Calculated properties

Calculations on Co2MgZr (space group No. 225) with LDA yield a volume of 14 Å³/atom.

Calculations on NiPdRu2Si2 (space group No. 123) with HSE06 yield a volume of 13 Å³/atom.

Calculations on Mn2S6Ta (space group No. 12) (FM) with r²SCAN+D3(BJ) yield a volume of 18 Å³/atom.

With LDA, we obtain for Au2NiSn (space group P4/mmm) a volume of 17 Å³/atom.

With vdW-DF, we obtain for MoTa (space group No. 12) a volume of 17 Å³/atom.

With SevenNet-0 (machine-learned potential), we obtain for CaCoNiSi2 (space group P42/mmc) a volume of 15 Å³/atom.

Calculations on InLu2NSc (space group No. 123) with PET-OMat-S (machine-learned potential) yield a volume of 20 Å³/atom.

Calculations on Ag4Cu5 (space group No. 87) with EAM (force field) yield a volume of 15 Å³/atom.

Calculations on W5Si3-type pentavanadium trisilicide with PBEsol yield a volume of 13 Å³/atom. In the lab, it shows a volume of 13.21 Å³/atom (diffraction).

With GAM, we obtain for Ru2Se7Sr3 (space group No. 139) a volume of 27 Å³/atom.

Calculations on SbSe2 (space group C2/m) with HSE06+D3 yield a volume of 27 Å³/atom.

With HISS, we obtain for GeInSb (space group No. 8) a volume of 24 Å³/atom.